Calculated properties

Compound  Symmetry  Case  Functional  Remark  Result  measured
CuAg3I4  No. 166  -  r²SCAN  doubtful  orientationally averaged effective hole mass (harmonic average) 0.760 mₑ  -
NbTi4N5  No. 166  +0.8% uniaxial strain along [0001]  GFN1-xTB (tight binding)  -  strain-induced change in total energy 0.475 meV/atom; stress along the uniaxial loading direction (positive for tension) 2.153 GPa  -
AlCo3Nd2Gd  No. 63  -  PBE+U  -  unit-cell parameter a 4.162 Å; unit cell dimension b 10.37 Å; unit-cell parameter c 13.15 Å  -
VTlOF4  No. 14  -  PBE+U  -  unit-cell parameter a 6.255 Å; unit cell dimension b 5.438 Å; unit-cell parameter c 14.88 Å; cell angle beta (conventional cell) 101.2 degrees  -
alpha-AuO2F6  -  at 3 GPa  r²SCAN+D3(BJ)  doubtful: the average over energy may be far from the value at the Fermi level itself, and can even change the other way  electronic DOS in a window of about ±0.2 eV centered on the Fermi energy 0.706 states/eV per atom  -
AlGaAu3La  No. 10  -  PBEsol  -  electronic DOS in a window of about ±0.2 eV centered on the Fermi energy 0.446 states/eV per atom  -
InAsO4  No. 63  -  SevenNet-0 (machine-learned potential)  without LO-TO splitting  maximum zone-center phonon frequency (no LO-TO splitting) 834 cm⁻¹  -
GaBNP  P3m1  -  rev-vdW-DF2  -  E_f 0.3 eV atom⁻¹  -
LaScSi2O7  C2  +1.6% biaxial strain in the (010) plane  PBE  -  CBM effective mass 2.62 mₑ  -
SnSi3C2Ge2  No. 38  -  PBEsol  -  volume per atom 16 Å^3/atom  -
B2 AuZn  Pm-3m  at 15 GPa  PBEsol  -  electronic DOS in a window of about ±0.2 eV centered on the Fermi energy 0.225 states/eV per atom; avg. Fermi velocity vF 14.74 10⁵ m/s; polarization-averaged intraband plasma energy 9.814 eV; directionally averaged resistivity–mean free path product 7.766 10⁻¹⁶ Ω m²  -
GeSi11  No. 8  -  GFN1-xTB (tight binding)  -  calculated band gap 0.4 eV  -
ordered Mg0.25Zn0.75O  No. 121  -3% biaxial strain in the (100) plane  PBE  -  lowest q = 0 optical phonon frequency ν_opt (minus sign if imaginary) 136.3 cm⁻¹  -
AlSc6GaN8  No. 25  -  MACE-MPA-0 (machine-learned potential)  -  lowest q = 0 optical phonon frequency ν_opt (minus sign if imaginary) -88.18 cm⁻¹  -
ordered Na0.5Li0.5Si  No. 15  -  mBJ  -  calculated minimum direct energy gap 1.071 eV  -
gray As  -  +1.2% uniaxial strain along [1-100]  LDA  -  volume per atom 21 Å^3/atom  unstrained As (R-3m): volume 21.30 Å³/atom (4 K, diffraction)
CsCl-type AuCs  -  +1.2% uniaxial strain along [001]  PBE  -  volume per atom 42 Å^3/atom  unstrained AuCs (Pm-3m): volume 38.71 Å³/atom (diffraction)
In3GaP4  R3m  +1% uniaxial strain along [0001]  PBE  -  mean ε_trans -0.209 %  -
NiCuAl  P3m1  -  EAM (force field)  doubtful: it relaxed to a cell whose proportions differ from the given one's by over 8%  arithmetic mean of the Voigt and Reuss shear moduli 24.65 GPa; isotropic Young's modulus in the Voigt–Reuss–Hill (VRH) scheme 65.87 GPa; stiffness matrix element C11 109.5 GPa; stiffness matrix element C12 48.81 GPa; stiffness matrix element C13 38.94 GPa; stiffness matrix element C33 131.0 GPa  -
Ta3HfO8  No. 12  on the lattice of HfTi3O8  PBEsol  -  electronic DOS in a window of about ±0.4 eV centered on the Fermi energy 0.476 states/eV per atom  -
CdY  No. 221  on the lattice of YZn  optB88-vdW  -  avg. Fermi velocity vF 2.515 10⁵ m/s  -
GaInSSe  -  freestanding sheet  PBEsol+D3(BJ)  doubtful  ionization energy 6.0 eV  -
ordered W0.5Mo0.5O3  -  freestanding sheet, -1% biaxial strain in its plane  GLLB-SC  -  CBM effective mass 0.53 mₑ  -
MoNbSe4  No. 187  -  r²SCAN  doubtful: it includes the strain energy of another functional's geometry  E_f -0.8 eV atom⁻¹  -